We ran mTASK on InNa5F8 in I-4, No. 82 and found that its me* is 1.06 m0.

We ran PBEsol+D3(BJ)+U on kesterite-type ZnCu2GeTe4 (+1% uniaxial deformation along [001]) and found that its elastic strain energy is 0.333 meV per atom and its uniaxial tensile stress (negative in compression) is 0.435 GPa.

When LuSiO in R-3m, No. 166 is calculated with r²SCANh, the calculated bandgap energy is 1.34 eV.

When MgLa2CrO6 in R-3 (+1.6% biaxial strain in the (0001) plane, other dimensions held) is calculated with PBEsol+DMFT, the maximum dynamically screened moment of a d shell in the paramagnetic state is 1.961 μB and the highest instantaneous on-site magnetic moment of the d electrons is 2.298 μB.

We ran DFT-PBEsol on Mg2Si in Fm-3m and found that its volume per atom is 21.1 Å³ per atom. In the lab, it shows a volume of 21.34 Å³/atom (diffraction).

When Bi2Sc2Tl2S in I4/mmm, No. 139 is calculated with DFT (LDA) (remark: doubtful: it includes the strain energy of another functional's geometry), the E_f is -0.72 eV/atom.

We ran DFT (r2SCAN) on PbPt10Ge in Pmmm, No. 47 (cell parameters taken from Pt10SnPb) and found that its mean NN distance is 2.782 Å and its mean distance between the germanium site and the 12 closest atoms is 2.779 Å.

We ran DFT (LDA) on Pd4Hf3Si4 in Immm, No. 71 and found that its average DOS within approximately ±0.4 eV of the Fermi level is 0.345 states/eV per atom.

When TiIn2F6 in C2/m, No. 12 is calculated with DFT (r2SCAN), the E_f is -2.90 eV/atom.

When zircon-type VGdO4 (+1% uniaxial deformation along [110]) is calculated with DFT (r2SCAN), the net magnetization is 1.17 μB/atom.

When C15 ZrFe2 in Fd-3m is calculated with PET-OMat-S (machine-learned potential), the E_f is -0.29 eV/atom. As measured, it has a formation enthalpy of -75 kJ/mol.

When Mg8Pt4Pd2ZnCu in P2/m is calculated with BEEF-vdW, the average DOS within approximately ±0.4 eV of the Fermi level is 0.351 states/eV per atom.